{"formula": "t-HfO₂", "xc": "revPBE", "energy relative to the P21/c structure [meV/atom]": 60.86}
{"formula": "TaNBr", "sg": "Cmmm", "case": "at 8 GPa", "xc": "DFT-PBE", "volume [Å³ per atom]": 16.5}
{"formula": "CaPbSn₂O₆", "sg": "P4/mmm", "xc": "DFT-PBEsol", "volume [Å³ per atom]": 13.3}
{"formula": "Sc2MnS4Cl2", "sg": "I4/mmm", "case": "+2.25% shear strain between [110] and [001]", "xc": "DFT-PBE", "mean distance to the nearest neighbour [Å]": 2.404, "shortest distance from S to its first shell of neighbours [Å]": 2.293, "longest distance from S to its first shell of neighbours [Å]": 2.561}
{"formula": "ordered Sc₀.₅In₀.₅N", "sg": "R-3m", "case": "ε_biax = +1.6% in the (0001) plane", "xc": "PW91", "calculated band gap [eV]": 1.67}
{"formula": "Na2BiSbO6", "sg": "R3", "xc": "MACE-MPA-0 (machine-learned potential)", "volume [Å³ per atom]": 12.9}
{"formula": "InSe", "case": "free-standing 2D crystal", "xc": "DFT-r2SCAN", "lowest optical phonon at the zone centre (negative if imaginary) [cm⁻¹]": 35.67}
{"formula": "4H-Ge", "case": "ε_biax = -1.5% in the (10-10) plane", "xc": "DFT-r2SCAN", "remark": "doubtful: the gap is so narrow that the bands may be crossed or inverted", "calculated smallest direct gap [eV]": 0.123}
{"formula": "Cu7In3", "sg": "C2", "case": "-2% uniaxial strain along [010]", "xc": "DFT-PBEsol", "density of states within about 0.2 eV of the Fermi level [states/eV per atom]": 0.260}
{"formula": "orthorhombic MgGeN2", "sg": "Pna21", "case": "+1% biaxial strain in the (001) plane", "xc": "DFT-PBEsol", "lattice constant a [Å]": 5.554, "lattice constant b [Å]": 6.686, "lattice constant c [Å]": 5.140, "density [g/cm³]": 4.348, "mean distance to the nearest neighbour [Å]": 1.921, "shortest distance from N to its first shell of neighbours [Å]": 1.858, "measured": "MgGeN2 (Pna21): a = 5.502, b = 6.625, c = 5.184 Å (293 K, powder XRD, on the paper's own axes); unstrained MgGeN2 (Pna21): density = 4.41 g/cm³ (X-ray density, X-ray powder diffraction)"}
{"formula": "double perovskite Ba2YBiO6", "sg": "Fm-3m", "case": "at 2.5 GPa", "xc": "DFT-HSE06", "calculated band gap [eV]": 4.05}
{"formula": "ZrTi₂Cr₂N₅", "sg": "R3m", "case": "uniaxial strain ∥ [0001]: +3%", "xc": "DFT-PBE", "remark": "doubtful", "magnetic moment [μB per atom]": 0.45}
{"formula": "AlPO4", "sg": "I-4", "case": "-2% biaxial strain in the (001) plane", "xc": "GW (G₀W₀@PBE)", "calculated band gap [eV]": 9.15, "measured": "unstrained AlPO4 (phase not stated): optical gap = 8.1 eV"}
{"formula": "CoAuInBi", "sg": "Pmn21", "xc": "DFT-r2SCAN", "longest distance from Au to its first shell of neighbours [Å]": 3.468}
{"formula": "ordered Sn₀.₅Ge₀.₅O₂", "sg": "P2₁/c", "case": "ε_biax = +0.8% in the (001) plane", "xc": "DFT-PBEsol", "longest distance from Ge to its first shell of neighbours [Å]": 1.991, "strain normal to the (001) plane [%]": -0.595}
{"formula": "InGa3Se3S", "sg": "P3m1", "case": "at 4.5 GPa", "xc": "r2SCAN+D3(BJ)", "electron effective mass [electron masses]": 0.55}
{"formula": "ordered CaCl₀.₄Br₁.₆", "sg": "P4/n", "case": "at the lattice parameters of Sr₅Cl₂Br₈", "xc": "DFT-PBEsol", "bulk modulus [GPa]": 16}
{"formula": "rock-salt TlBr", "sg": "Fm-3m", "case": "uniaxial strain ∥ [001]: +2.4%", "xc": "DFT-PBEsol", "density [g/cm³]": 6.574, "mean distance to the nearest neighbour [Å]": 3.270, "shortest distance from Tl to its first shell of neighbours [Å]": 3.270, "longest distance from Tl to its first shell of neighbours [Å]": 3.358, "mean transverse strain [%]": -0.299, "measured": "unstrained TlBr (Pm-3m): density = 7.54 g/cm³"}
{"formula": "Na₆CdBr₈", "sg": "Fm-3m", "xc": "PBE+D3", "bulk modulus [GPa]": 18}
{"formula": "TaWO₄", "sg": "Cmmm", "xc": "DFT-PBEsol", "density [g/cm³]": 10.45, "mean distance to the nearest neighbour [Å]": 1.992, "lattice constant a [Å]": 7.009, "lattice constant b [Å]": 7.054, "lattice constant c [Å]": 2.756, "mean distance from the W site to its 6 nearest neighbours [Å]": 2.022}
{"formula": "ordered In₀.₅Al₀.₅Sb", "sg": "P-4m2", "xc": "GW (G₀W₀@PBE)", "calculated band gap [eV]": 1.10}
{"formula": "ordered Ba₀.₅Ca₀.₅TiO₃", "sg": "Imm2", "xc": "rigid-ion Morse (force field)", "remark": "doubtful", "shear modulus (Hill average) [GPa]": 95.34, "Young's modulus (Hill average) [GPa]": 240.6, "Poisson's ratio (Hill average)": 0.262, "longitudinal speed of sound in a polycrystal [km/s]": 7.655, "transverse speed of sound in a polycrystal [km/s]": 4.348, "elastic Debye temperature [K]": 626.0}
{"formula": "CsRb3Se6", "sg": "Cm", "case": "-3% biaxial strain in the (001) plane", "xc": "DFT-PBEsol", "volume [Å³ per atom]": 32.1}
{"formula": "cubic SrTiO3", "sg": "Pm-3m", "xc": "DFT (LDA)", "volume [Å³ per atom]": 11.5, "measured": "volume = 11.91 Å³/atom (diffraction)"}